Calculated properties

Task: estimate the PET-OMat-S (machine-learned potential) result for orthorhombic CNTaW (Pmm2) (+1.5% [001] uniaxial strain).
Answer: strain energy 4.312 meV per atom and applied uniaxial stress (σ > 0 for tension) 8.375 GPa

Q: What does r2SCAN+rVV10 give for α′-CoFe (remark: doubtful: it includes the strain energy of another functional's geometry)?
A: The E_f is -0.22 eV/atom.

Q: What does GGA-PBEsol give for KNaBi2Hf4O12 (Pmm2) (+1% biaxial strain in the (100) plane, other dimensions held)?
A: The theoretical band gap E_g is 3.40 eV.

Task: estimate the PBE+U result for monoclinic Ni₂O₉S₃Sr (P2₁).
Answer: lattice parameter a 8.527 angstrom, lattice parameter b 5.062 angstrom, c 10.40 angstrom and cell angle beta (conventional cell) 109.3 deg

Task: estimate the WC result for rocksalt rubidium bromide (Fm3̄m).
Answer: theoretical lowest direct bandgap 4.301 eV
Experimentally, it has a band gap of 7.7 eV (single crystal).

Task: estimate the GGA-PBE result for KInClBr (P4mm) (+1% biaxial strain in the (100) plane).
Answer: atomic volume 30.2 Å³/atom

Q: What does GGA-PBE give for tetragonal ordered PbS₀.₅Se₀.₅ (P4/mmm) (+1% [001] uniaxial strain)?
A: The atomic volume is 28.7 Å³/atom.

Task: estimate the MACE-MPA-0 (machine-learned potential) result for Co4GePt (P-6m2).
Answer: elastic stiffness constant C44 26.48 GPa

Q: What does MACE-MPA-0 (machine-learned potential) give for monoclinic N₃NbTa₂ (Cm) (biaxial ε_∥ = -2.4%, (001) plane)?
A: The atomic volume is 10.7 Å³/atom.

Task: estimate the GGA-PBE result for InGaN2 (P3m1) (at 2 GPa) (remark: without LO-TO splitting).
Answer: highest-frequency Γ mode without LO–TO splitting 634 1/cm

Q: What does DFT-LDA give for monoclinic N₂OSiTi (Cc)?
A: The theoretical lowest direct bandgap is 2.403 eV.

Q: What does MACE-MPA-0 (machine-learned potential) give for cubic Pb₃S₄Sn (Pm3̄m) (lattice fixed to that of SnPb₃Se₄) (remark: without LO-TO splitting)?
A: The highest-frequency Γ mode without LO–TO splitting is 101 1/cm.

Q: What does r2SCAN+rVV10 give for tetragonal GeSe₂Zn (P4mm) (lattice fixed to that of SnGeSe₂)?
A: The mean NN distance is 2.553 angstrom and the avg. NN distance at the Zn site (4 neighbors) is 2.491 angstrom.

Q: What does GGA-PBE give for a two-dimensional (2D) nanosheet of BaO₄Sn₃?
A: The mean NN distance is 2.218 angstrom, the vertical distance between the top and bottom atoms is 2.469 angstrom, the lattice parameter a is 4.339 angstrom, the lattice parameter b is 7.338 angstrom and the avg. NN distance at the Ba site (4 neighbors) is 2.521 angstrom.

Task: estimate the GGA-PBEsol result for FeSi-type RuSi (P213) (+1.5% uniaxial strain along [111]).
Answer: theoretical lowest direct bandgap 0.291 eV
When unstrained RuSi (P213) is measured, the band gap is 0.26 eV (electrical transport).

Task: estimate the PET-MAD-S 1.6 (machine-learned potential) result for Ta3WC2 (P-3m1) (P-3m1 order with 12% unlike pairs).
Answer: atomic volume 13.5 Å³/atom